First-principles data

r²SCAN-L run on cadmium oxide (CdO) (space group Fm-3m, #225), biaxially strained by +2% in the (110) plane finished: density of states N(E) averaged over approximately EF ± 0.2 eV = 0.181 states/eV per atom, mean Fermi velocity ⟨vF⟩ = 1.966 10⁵ m/s, E_strain = 6.365 meV per atom, average of the two in-plane principal stresses (tension taken as positive) = 3.915 GPa
PBEsol run on Co6In5Al intermetallic (space group Cmmm, #65) finished: density of states N(E) averaged over approximately EF ± 0.4 eV = 0.735 states/eV per atom, spin polarization ratio near the Fermi energy = 2.92 %, Hill-averaged shear modulus GH = 52.08 GPa, Young's modulus (Voigt–Reuss–Hill average) = 140.5 GPa, maximum spin magnetic moment on a single atom = 0.395 μB, Poisson's ratio νH in the Hill approximation = 0.349
LAK run on NbRu4Al3 intermetallic (space group P4/mmm, #123) finished: density of states N(E) averaged over approximately EF ± 0.2 eV = 0.492 states/eV per atom
LAK run on strontium palladium copper germanide (SrPdCuGe2) (space group I-4m2, #119) (remark: doubtful: it includes the strain energy of another functional's geometry) finished: formation energy from the elements = -0.46 eV/atom
SG4 run on silver gold gallium selenide (AgAuGa2Se4) (space group I-4, #82), under uniaxial strain of +2.25% in the [100] direction, other dimensions fixed finished: E_strain = 2.851 meV per atom, uniaxial stress (+ tensile, − compressive) = 1.781 GPa
MACE-MPA-0 (machine-learned potential) run on Fe5CoRh2 intermetallic (space group P42/mmc, #131) finished: mean atomic volume = 12.7 Å³ per atom
MACE-MPA-0 (machine-learned potential) run on ordered NaRbTe0.5Se0.5 (space group Imma, #74) finished: B0 = 14 GPa
HSE06+D3 run on carbon dioxide-III (space group Cmce, #64), biaxially strained by +2.25% in the (010) plane finished: lowest ω_opt(Γ) (< 0 if imaginary) = 44.63 cm-1
HSE06 run on cesium niobium oxide (Cs3NbO8) (space group I-42m, #121) finished: calculated band gap = 4.64 eV
PBEsol run on MnScSb2 (space group P-3m1) finished: formation energy from the elements = -0.44 eV/atom
r2SCAN run on Tl2S5 (space group C2/m) finished: mean atomic volume = 24.7 Å³ per atom [experiment: Tl2S5 (P212121): volume 25.97 Å³/atom (diffraction)]
SCAN run on PtSSe (space group P63mc, #186) finished: electron band mass = 0.26 m_0
PET-MAD-S 1.6 (machine-learned potential) run on ordered Ba0.5Sr0.5InSb (space group P-3m1, #164) finished: B0 = 37 GPa
PBEsol run on PbMgSSe (space group R3m, #160), +1.2% axial strain in the [0001] direction finished: E_strain = 0.743 meV per atom, uniaxial stress (+ tensile, − compressive) = 0.891 GPa
WC run on strontium titanate (SrTiO3) (space group R-3c, #167) finished: calculated lowest direct bandgap = 1.883 eV [experiment: SrTiO3 (perovskite, Pm-3m): smallest direct gap 3.75 eV (ellipsometry)]
PBEsol run on O3-lithium nickel oxide, at 4 GPa finished: net spin moment = 0.25 μB per atom
HSE06 run on LaGa2 intermetallic (space group Fd-3m, #227) finished: density of states N(E) averaged over approximately EF ± 0.2 eV = 0.507 states/eV per atom
r2SCAN run on KHTeO3 (space group P-1, #2) finished: ρ = 3.630 g cm⁻³, mean nearest-neighbor separation = 1.671 Å, a = 5.601 Å, b lattice parameter = 6.586 Å, unit cell dimension c = 6.671 Å, average distance from the Te site to its 3 nearest neighbors = 1.910 Å
MACE-MPA-0 (machine-learned potential) run on TaMoCo4Al2 intermetallic (space group P4/mmm, #123), ε_biax = +1.5% in the (001) plane, all other strains zero finished: E_strain = 8.421 meV per atom, average of the two in-plane principal stresses (tension taken as positive) = 6.783 GPa
TM run on SnSe (space group F-43m) finished: mean atomic volume = 37.1 Å³ per atom [experiment: SnSe (Fm-3m): volume 27.27 Å³/atom (diffraction)]
PET-OMat-S (machine-learned potential) run on Pd5Hg intermetallic (space group C2/m, #12) finished: lowest ω_opt(Γ) (< 0 if imaginary) = 77.82 cm-1
PET-OMAD-S (machine-learned potential) run on scandium germanide (Sc5Ge3) (space group P63/mcm, #193), biaxially strained by -3% in the (0001) plane finished: mean atomic volume = 18.7 Å³ per atom
r²SCAN+rVV10 run on SnGeS3 (space group P-31m, #162) finished: mean atomic volume = 22.9 Å³ per atom [experiment: SnGeS3 (P21/c): volume 24.47 Å³/atom (diffraction)]
LDA run on MoZrVS6 (space group P3m1) finished: density of states N(E) averaged over approximately EF ± 0.2 eV = 0.400 states/eV per atom, spin polarization ratio near the Fermi energy = 12.15 %, maximum spin magnetic moment on a single atom = 0.845 μB